Computed values

Calculations on hexagonal magnesium diboride with LDA yield an atomic volume of 9 Å³ per atom. In the lab, it shows a volume of 9.68 Å³/atom (diffraction).

Calculations on rhombohedral Be2SiO4 (beryllium orthosilicate) [R-3] with PBEsol, at 300 K with vibrations, on the crystal relaxed again in that yield an atomic volume of 9 Å³ per atom. As measured, it has a volume of 8.82 Å³/atom (diffraction).

With RPBE, we obtain for niobium tin carbide MAX phase [P6_3/mmc] a ΔHf of -0.4 eV atom⁻¹.

Calculations on ErPdBi [F-43m] with r²SCANh yield an atomic volume of 24 Å³ per atom.

With BEEF-vdW, we obtain for half-Heusler MnNiSb [F-43m] a ΔHf of -0.2 eV atom⁻¹.

Calculations on CsTmZnTe3 [Cmcm] with PBE0 yield a ΔHf of -1.3 eV atom⁻¹.

Calculations on distorted inverse spinel lithium copper vanadate with PBE+D3 yield a spin moment at the Cu site of 0.58 μ_B. When it is measured, the ordered moment is 0.31 μB (orthorhombically distorted inverse spinel, single crystal, for Cu, elastic neutron diffraction).

With PBE+U, we obtain for tetragonal ErVO4 (erbium vanadate) [I4_1/amd] a lattice constant a of 7.133 Å and a c lattice constant of 6.282 Å. In experiments on it, a = 7.06, c = 6.24 Å (ZrSiO4 type).